First-principles data

Experiment gives unstrained NaBiO2 (C2/c) a volume of 15.60 Å³/atom (diffraction). NaBiO$_{2}$ (space group C2/c, No. 15) (-0.75% [001] uniaxial strain) was studied in PBE, where its volume equals 16.0 Å³ per atom.
Within PBE, IrNi$_{3}$Si$_{8}$ (space group Cmmm, No. 65) is found to have a formation energy of -0.39 eV per atom.
NbW$_{3}$Se$_{6}$Te$_{2}$ (space group Pm, No. 6) was studied in PBE+D3(BJ), where its formation energy equals -0.50 eV per atom.
InNbS$_{4}$ (space group I-4, No. 82) was studied in PBEsol, where its formation energy equals -0.59 eV per atom.
Within LDA, Ba$_{2}$Ru$_{2}$N$_{3}$F$_{3}$ (space group Fmm2, No. 42) (remark: doubtful: it includes the strain energy of another functional's geometry) is found to have a formation energy of -1.52 eV per atom.
Within LDA (VWN), Co2Pd (space group P-3m1) (-1% biaxial strain in the (0001) plane) is found to have a density of states within about 0.2 eV of the Fermi level of 0.847 states/eV per atom, a mean Fermi velocity of 3.876 10⁵ m/s, a spin polarisation near the Fermi level of -56.01 % and a largest spin moment on one atom of 1.747 μB.
GaI$_{3}$O$_{9}$ (space group P6$_{3}$, No. 173) (under biaxial strain of +3.6% in the (0001) plane) was studied in CHGNet 0.3.0 (machine-learned potential), where its energy relative to the unstrained cell equals 4.393 meV/atom and its mean in-plane stress, positive in tension equals 1.289 GPa.
ordered Zn$_{0.5}$Cd$_{0.5}$Te (space group P3m1, No. 156) (-2.25% [11-20] uniaxial strain) was studied in bond-order (force field), where its energy relative to the unstrained cell equals 1.399 meV/atom and its uniaxial stress, positive in tension equals -0.785 GPa.
As measured, unstrained CuAl0.5Ga0.5O2 (alloy, R-3m) has a band gap of 2.84 eV (optical absorption). Cu2AlGaO4 (space group P-3m1) (-3% biaxial strain in the (0001) plane, other dimensions held) was studied in WC, where its computed band gap equals 1.35 eV.
Experiment gives GaP (zincblende, F-43m) a hole mass of 0.5 m_e (300 K). wurtzite gallium phosphide (space group P6$_{3}$mc, No. 186) was studied in LDA, where its hole mass (harmonic mean over directions) equals 0.245 m_e.
Within PBE, rhombohedral barium titanate (space group R3m, No. 160) (under biaxial strain of -0.8% in the (10-10) plane) is found to have a lowest optical phonon at the zone centre (negative if imaginary) of 156.0 cm⁻¹.
Within PBEsol, MnP-type nickel monosilicide (-2.4% (010) biaxial strain, out-of-plane dimension fixed) is found to have a density of states within about 0.2 eV of the Fermi level of 0.231 states/eV per atom and a mean in-plane stress, positive in tension of -9.946 GPa.